Calculated properties

We ran hybrid DFT (HSE06) on GeInMn2 (P4/mmm) and found that its electronic density of states near the Fermi level (within about 0.2 eV) is 0.357 states/eV per atom, its degree of spin polarisation around E_F is -16.62 % and its highest spin magnetic moment among all atomic sites is 3.419 Bohr magnetons.
We ran DFT-LDA on Al2CrIr2NiTi2 (P-4m2) (using the Ti2CrIr2NiGa2 cell parameters) and found that its magnetic moment per atom is 0.11 Bohr magnetons per atom.
When CMoSi2WY2 (Cm) is calculated with PET-OMAD-S (machine-learned potential), the Hill-averaged shear modulus G_H is 66.28 GPa, the Hill Young's modulus E_H is 172.1 GPa, the Poisson's ratio (Voigt–Reuss–Hill average) is 0.298, the longitudinal sound velocity v_l (polycrystalline) is 5.629 km/s, the v_t (polycrystal) is 3.017 km/s and the Θ_D (elastic) is 389.1 K.
We ran hybrid DFT (HSE06) on scandium(III) sulfide (Sc2S3) (Fddd) (+1.2% (001) biaxial strain) and found that its V/N is 21.7 Å³ per atom.
When Mo3W2 (C2/m) (using the Nb2Mo3 cell parameters) is calculated with rev-vdW-DF2, the electronic density of states near the Fermi level (within about 0.2 eV) is 0.561 states/eV per atom.
When Na2AgPS4 (I-4) (on the lattice of Na2AgAsS4) is calculated with LAK, the calculated smallest valence-to-conduction band gap at the same k-point is 2.558 eV.
We ran PET-OMAD-S (machine-learned potential) on GeNbO4 (Cmmm) (+1% (001) biaxial strain) and found that its V/N is 10.7 Å³ per atom.
We ran hybrid DFT (HSE06) on LiO4RbW (P63) and found that its calculated smallest valence-to-conduction band gap at the same k-point is 6.276 eV.
We ran DFT (PBEsol) on Mg8O2S3SeTe2 (Pmm2) and found that its formation energy per atom is -1.38 eV atom⁻¹.
When MoF6 (Pnma) (+0.75% uniaxial strain along [001]) is calculated with r2SCAN+D3(BJ), the nearest-neighbor distance averaged over all atoms is 1.836 Å, the distance from molybdenum to the closest atom in its first coordination shell is 1.834 Å and the longest center-to-vertex distance in the Mo coordination polyhedron is 1.839 Å.
We ran DFT (r2SCAN) on Nb2O6Sc (P21) ([100] axis strained uniaxially by -1%) and found that its electronic density of states near the Fermi level (within about 0.4 eV) is 0.377 states/eV per atom, its ΔE vs. the undeformed cell is 0.643 meV atom⁻¹ and its tension-positive uniaxial stress is -1.537 GPa.
When B2 TiRu (Pm-3m) is calculated with PET-OMat-S (machine-learned potential), the V/N is 14.6 Å³ per atom. Experimentally, it has a volume of 14.47 Å³/atom (diffraction).
When Br2Cl4HOs (C2/m) is calculated with HSE06+D3, the a-axis length is 6.695 Å, the b lattice parameter is 11.03 Å, the c is 6.418 Å, the crystallographic density D_x is 3.777 g cm⁻³, the nearest-neighbor distance averaged over all atoms is 2.055 Å and the β (conventional cell) is 113.9 °.
We ran hybrid DFT (HSE06) on GeLiNaO6Te (R3) and found that its calculated band-gap energy is 5.20 eV.
We ran vdW-DF-C09 on CaCuBr6 (R-3) (remark: doubtful: it includes the strain energy of another functional's geometry) and found that its formation energy per atom is -1.11 eV atom⁻¹.
We ran hybrid DFT (HSE06) on Ag4S6SiSn (Cm) (remark: doubtful: the result may have an error that comes from the set-up or the analysis) and found that its longest center-to-vertex distance in the S coordination polyhedron is 2.593 Å.